First-principles data

We ran DFT-r2SCAN on Sc4Ga2CN (space group P-3m1) and found that its average volume per atom is 16.4 A^3/atom.
When cubic SrMgZn₄ (space group F4̄3m, #216) is calculated with DFT-r2SCAN, the average volume per atom is 19.3 A^3/atom.
When monoclinic CsNb₃SBr₇ (space group P2₁/c, #14) is calculated with r2SCAN+rVV10, the average volume per atom is 27.2 A^3/atom.
We ran DFT-r2SCAN on tetragonal Ce₂Fe₂O₃S₂ (space group I4/mmm, #139) and found that its average volume per atom is 15.4 A^3/atom.
When orthorhombic FrAgF₅ (space group Immm, #71) is calculated with DFT-r2SCAN, the average volume per atom is 18.6 A^3/atom.
We ran r2SCAN+rVV10 on C14H14IN3 (space group P-1) and found that its average volume per atom is 10.0 A^3/atom.
When monoclinic Ca₂Al₂Ge₃ (space group C2/m, #12) is calculated with DFT-r2SCAN, the average volume per atom is 22.7 A^3/atom.
We ran r2SCAN+U on monoclinic RbNa₂Fe₃(P₂O₇)₂Cl (space group C2/c, #15) and found that its average volume per atom is 13.0 A^3/atom. In experiments on it, the volume is 12.99 Å³/atom (293 K, diffraction).